With r2SCAN meta-GGA, we obtain for LaAuSb2 (P4/nmm) a cohesive energy of 3.98 eV per atom.
With PBE+D3, we obtain for rutile SnO2 (P4_2/mnm) (remark: of the electrons alone, at long wavelengths) a refractive index of 2.17 and a birefringence of 0.0697. Experimentally, it has a refractive index of 1.997 (tetragonal, 293 K) and a size of the birefringence of 0.1 (cassiterite, single crystal, at 589 nm).
Calculations on monoclinic BaIn2O4 (P2_1/c) with r2SCANh yield a volume of 14.7 Å³/atom. Experimentally, it has a volume of 14.68 Å³/atom (diffraction).
With GGA-PBE, we obtain for orthorhombic LaPt (Cmcm) a lattice constant a of 3.997 Å, a lattice constant b of 11.179 Å and a lattice constant c of 4.579 Å. In the lab, it shows a = 3.974, b = 11.037, c = 4.558 Å (on the paper's own axes).
With B3LYP, we obtain for monoclinic K2Mo3O10 (C2/c) (remark: of the electrons alone, at long wavelengths) a refractive index of 1.68 and a birefringence of 0.0782.
With r2SCAN meta-GGA, we obtain for beta-RuP4 (P-1) a lattice constant a of 4.732 Å, a lattice constant b of 7.170 Å, a lattice constant c of 7.548 Å, a cell angle α of 111.10 degrees, a cell angle β of 90.37 degrees and a cell angle γ of 100.52 degrees. In the lab, it shows a = 4.713 Å (diffraction, on the paper's own axes).
With r2SCAN meta-GGA, we obtain for BaNd2CuO5 (P4/mbm) a lattice constant a of 6.720 Å and a lattice constant c of 5.824 Å. In the lab, BaNd2CuO5 (P4/mbm) shows a = 6.695, c = 5.819 Å (diffraction).
With DFT-LDA, we obtain for orthorhombic NaB15 (Imma) a lattice constant a of 5.766 Å, a lattice constant b of 10.178 Å and a lattice constant c of 8.289 Å. Measurements on NaB15 (Imma) find a = 5.847, b = 10.298, c = 8.415 Å (diffraction, on the paper's own axes).
With revTPSS, we obtain for orthorhombic BaV2O5(SeO3) (Pnma) a formation energy of -2.12 eV/atom.
With AM05, we obtain for cubic CoS2 (Pa-3) a volume of 13.0 Å³/atom. Measurements on CoS2 (Pa-3) find a volume of 14.16 Å³/atom (295 K, diffraction).
Calculations on InF3 (R-3c) with vdW-DF2 yield a lattice constant a of 5.357 Å and a lattice constant c of 14.966 Å. As measured, InF3 (R-3c) has a = 5.419, c = 14.43 Å (VF3 type).
With revTPSS, we obtain for monoclinic WCl4 (C2/m) a magnetic moment of 0.00 μB/atom.
Calculations on T′-Nd2CuO4 with revPBE+D3 (remark: 4f levels left out) yield a calculated band gap of 0.00 eV.
Calculations on defect chalcopyrite HgGa2S4 with r2SCAN+D4 yield a lattice constant a of 5.553 Å and a lattice constant c of 10.199 Å. As measured, it has a = 5.52 Å (chalcopyrite type, XRD).
Calculations on RTA (RbTiO(AsO4)) with BLYP yield a lattice constant a of 13.606 Å, a lattice constant b of 6.843 Å and a lattice constant c of 11.012 Å. Experiment gives it a = 13.261, b = 6.679, c = 10.769 Å (295 K, diffraction, on the paper's own axes).
With r2SCAN0, we obtain for cubic BaSnO3 (Pm-3m) an isotropic shear modulus of 111 GPa, an isotropic Young's modulus of 275 GPa, an isotropic Poisson's ratio of 0.238, an elastic constant C11 of 319 GPa, an elastic constant C12 of 102 GPa and an elastic constant C13 of 102 GPa. Experimentally, it has a shear modulus of 99.9 GPa (cubic, ceramic, 298 K, about 95% dense), a Young's modulus of 244 GPa (ceramic, 298 K, 95% dense) and a Poisson's ratio of 0.22 (cubic, ceramic).